Formula  Symmetry  System  Functional  Result  experimental value
HfSe3  P21/m  -  HSE06  computed widest DOS gap near the Fermi level E_F 0.949 eV; computed occupied-unoccupied gap 0.949 eV  optical gap = 1.02 eV (ZrSe3 type, diffuse reflectance spectroscopy)
tetragonal Pd7AlGe2  I4/mmm  neutral Al(Ge) center, 30 atoms per supercell  r2SCAN  average outward movement of the atoms coordinating the defect site 0.004 Å; largest displacement of a host atom 0.050 Å  -
monoclinic ordered Zr0.5Ti0.5Se2  C2/m  -  rev-vdW-DF2  mean atomic volume 23.7 A^3/atom  Zr0.5Ti0.5Se2 (P2/m): volume = 23.13 Å³/atom (diffraction)
rhombohedral GaAl3PSb3  R3m  neutral V(Al) center (site 2 of 3), 32 atoms per supercell  PBEsol  DOS near E_F (about ±0.4 eV) 0.299 states/eV per atom  -